{"compound": "Ga3AlAs3P", "space_group": "R3m", "method": "GW (G₀W₀@HSE06)", "calculated minimum direct band gap [eV]": 2.051}
{"compound": "BaAuO2", "space_group": "P63/mmc", "system": "+2.25% shear strain between [0001] and [11-20]", "method": "MACE-MPA-0 (machine-learned potential)", "lowest optical phonon frequency at Γ (imaginary shown as negative) [1/cm]": 27.50}
{"compound": "AuSr2P", "space_group": "Fm-3m, #225", "method": "PET-MAD-S 1.6 (machine-learned potential)", "lowest optical phonon frequency at Γ (imaginary shown as negative) [1/cm]": 75.18, "directionally averaged lattice thermal conductivity κL at 300 K [W m⁻¹ K⁻¹]": 1.313, "directionally averaged lattice thermal conductivity at 300 K without isotope scattering [W m⁻¹ K⁻¹]": 1.315}
{"compound": "In2Se5", "space_group": "I4/m, #87", "method": "DFT-PBEsol", "remark": "without LO-TO splitting", "maximum zone-center phonon frequency (no LO-TO splitting) [1/cm]": 237}
{"compound": "MoTa7", "space_group": "P4/mmm, #123", "method": "EAM (force field)", "bulk elastic modulus [GPa]": 198}
{"compound": "RuSrTeO6", "space_group": "P312, #149", "system": "[0001] axis strained uniaxially by -2.4%", "method": "DFT-PBEsol", "magnetic moment [μB per atom]": 0.22}
{"compound": "AlGaB2N4", "space_group": "Amm2, #38", "system": "under biaxial strain of -0.75% in the (001) plane", "method": "optB86b-vdW", "strain energy per atom [meV/atom]": 1.514, "average in-plane normal stress (+ tensile, − compressive) [GPa]": -3.620}
{"compound": "CaRb2Cl2I2", "space_group": "I4/mmm, #139", "system": "under biaxial strain of +2% in the (001) plane", "method": "DFT (LDA)", "εs": 8.0}
{"compound": "GaIrGe", "space_group": "F-43m, #216", "method": "DFT-r2SCAN", "mass per unit volume [g/cc]": 10.83, "mean NN distance [Å]": 2.554, "lattice constant a [Å]": 5.899, "mean Ir-site bond distance (CN = 8) [Å]": 2.554}
{"compound": "Sr3BaS4", "space_group": "P4/mmm, #123", "method": "DFT-r2SCAN", "lowest optical phonon frequency at Γ (imaginary shown as negative) [1/cm]": 54.61}
{"compound": "Ga6N2P2SbAs", "space_group": "P1, #1", "method": "DFT-HSE06", "volume per atom [Å^3/atom]": 18.4}
{"compound": "Pb2Cs2BrCl5", "space_group": "Cm, #8", "method": "DFT-PBEsol", "average high-frequency dielectric constant": 3.701, "isotropically averaged refractive index n(λ → ∞)": 1.924}
{"compound": "WMoPt2", "space_group": "Cmmm", "method": "DFT-HSE06", "D(E) averaged from about 0.2 eV below to about 0.2 eV above EF [states/eV per atom]": 0.610, "average band velocity magnitude at EF [10⁵ m/s]": 4.308}
{"compound": "Cu2Sb", "space_group": "P4/nmm", "lab value": "density = 8.339 g/cm³, a = 4.001, c = 6.104 Å (diffraction)", "method": "DFT-r2SCAN", "mass per unit volume [g/cc]": 8.527, "mean NN distance [Å]": 2.591, "lattice constant a [Å]": 4.004, "c-axis lattice parameter [Å]": 6.046, "average first-shell bond length around the Cu site [Å]": 2.611}
{"compound": "AgNb5", "space_group": "Cmmm, #65", "method": "HSEsol", "calculated bandgap energy [eV]": 0.00}
{"compound": "YLu3O6", "space_group": "P3m1, #156", "method": "PET-OMat-S (machine-learned potential)", "volume per atom [Å^3/atom]": 12.9}
{"compound": "Zn2MgO3", "space_group": "P3m1, #156", "method": "PBEsol on HSE06 bands + SOC", "directionally averaged electron mobility at 300 K [cm² V⁻¹ s⁻¹]": 256.8, "μe,ab (300 K) [cm² V⁻¹ s⁻¹]": 253.7, "c-axis component of the electron mobility tensor at 300 K [cm² V⁻¹ s⁻¹]": 263.0, "average electron mobility μe parallel to the strain plane at 300 K [cm² V⁻¹ s⁻¹]": 253.7, "out-of-plane component of the electron mobility μn under in-plane strain (300 K) [cm² V⁻¹ s⁻¹]": 263.0}
{"compound": "Cu4NiCa", "space_group": "P-6m2, #187", "method": "DFT-PBEsol", "c33 [GPa]": 230.9, "c44 [GPa]": 57.88, "polarization-averaged intraband plasma energy [eV]": 4.903, "Drude ħω_p (ab-plane component) [eV]": 4.870, "intraband plasma energy for polarisation parallel to the c axis [eV]": 4.967, "directionally averaged resistivity–mean free path product [10⁻¹⁶ Ω m²]": 13.26}
{"compound": "CdSe (cadmium selenide)", "space_group": "P3121, #152", "lab value": "CdSe (P63mc): volume = 28.05 Å³/atom (diffraction)", "method": "Stillinger-Weber (force field)", "remark": "doubtful", "volume per atom [Å^3/atom]": 26.7}
{"compound": "KRbAs2F8", "space_group": "C2, #5", "method": "DFT-r2SCAN", "εs": 6.1}
{"compound": "AlNaSe2", "space_group": "P-3m1, #164", "method": "DFT-r2SCAN", "formation energy from the elements [eV per atom]": -1.18}
{"compound": "InGaZnO4 (IGZO)", "space_group": "R3m, #160", "system": "[1-100] axis strained uniaxially by +1.5%", "method": "DFT-r2SCAN", "remark": "without LO-TO splitting", "maximum zone-center phonon frequency (no LO-TO splitting) [1/cm]": 648}
{"compound": "Sn2CGe", "space_group": "Fmm2", "method": "SevenNet-0 (machine-learned potential)", "formation energy from the elements [eV per atom]": 0.59}
{"compound": "In2Ga3AsBi4", "space_group": "Imm2, #44", "method": "PET-OMat-S (machine-learned potential)", "volume per atom [Å^3/atom]": 34.2}
{"compound": "In3Ga5Se5S3", "space_group": "P3m1", "method": "r2SCAN+D3(BJ)", "volume per atom [Å^3/atom]": 25.2}
{"compound": "ZnAgCuGeS4", "space_group": "I-4, #82", "method": "GAM", "remark": "without LO-TO splitting", "maximum zone-center phonon frequency (no LO-TO splitting) [1/cm]": 344}
{"compound": "Sn3PbCl8", "space_group": "Cm", "method": "SevenNet-l3i5 (machine-learned potential)", "formation energy from the elements [eV per atom]": -1.08}
{"compound": "Ga2MgSe2Te2", "space_group": "C2, #5", "system": "under biaxial strain of +2% in the (100) plane", "method": "DFT-HSE06", "calculated bandgap energy [eV]": 2.22}
{"compound": "thortveitite (Sc2Si2O7)", "space_group": "C2/m", "system": "+1.2% biaxial strain in the (001) plane", "method": "DD-r2SCANH", "calculated minimum direct band gap [eV]": 8.226}
{"compound": "Y2WN4", "space_group": "Fddd", "method": "PET-MAD-S 1.6+D3(BJ) (machine-learned potential)", "formation energy from the elements [eV per atom]": -1.52}
{"compound": "Al3Ag2Y", "space_group": "P6/mmm, #191", "method": "DFT-PBEsol", "bulk elastic modulus [GPa]": 99}
{"compound": "Cd5SeTe4", "space_group": "R3m, #160", "method": "PET-OMat-S (machine-learned potential)", "remark": "without LO-TO splitting", "maximum zone-center phonon frequency (no LO-TO splitting) [1/cm]": 172}